DFT results

1. GeSc2Te4 in Cmme, orthorhombic: PET-OMAD-S (machine-learned potential) Voigt–Reuss–Hill shear modulus 29.98 GPa, isotropic Young's modulus in the Voigt–Reuss–Hill (VRH) scheme 74.42 GPa, highest phonon frequency at q = 0 for the cell used in the calculation 238.9 cm-1, total energy with respect to the I-4m2-ordered phase 5.439 meV per atom
2. LiH in Fm-3m: DFT-LDA static dielectric constant κ 14; vs expt.: static permittivity 12.9 (table mostly at 300 K)
3. GaAlNP in P3m1: PET-OMAD-S (machine-learned potential) (remark: without LO-TO splitting) highest optical phonon frequency at Γ 656 cm-1
4. GaTe, two-dimensional (2D) nanosheet: PBE+D4 CBM depth below vacuum 3.8 eV
5. AlVO4 in I-4m2, +1% biaxial strain in the (100) plane, other dimensions held: GGA-PBEsol (remark: doubtful) electron effective mass m* 0.43 m_e
6. Heusler Ru2FeSn: r²SCAN Fermi-surface average of v_F 4.578 10⁵ m/s, largest local magnetic moment (spin contribution) 3.312 μB; vs expt.: ordered moment 3.16 μB (for Fe, at 15 K, by neutron diffraction, on a powder)
7. Pb2ScNbO6 in Pmm2, orthorhombic: MACE-MPA-0 (machine-learned potential) lowest q = 0 optical phonon frequency ν_opt (minus sign if imaginary) -87.92 cm-1
8. ScBSe3 in I-4m2, tetragonal: GGA-PBE formation energy from the elements -0.7 eV per atom
9. zinc-blende ZnSe in F-43m, -2.4% uniaxial strain along [110]: MACE-MPA-0 (machine-learned potential) strain energy 3.232 meV per atom, uniaxial tensile stress (negative in compression) -1.835 GPa
10. ordered Ta0.5Nb0.5N in P-6, hexagonal: PET-OMat-S (machine-learned potential) volume per atom 12 Å³/atom
11. ZnAl in R-3m: DFT-LDA (remark: doubtful: it includes the strain energy of another functional's geometry) relative energy vs. the Cm polymorph -1.61 meV per atom
12. Hf2ZrGeS8 in P-42m, tetragonal, under 5 GPa: MACE-MPA-0 (machine-learned potential) volume per atom 19 Å³/atom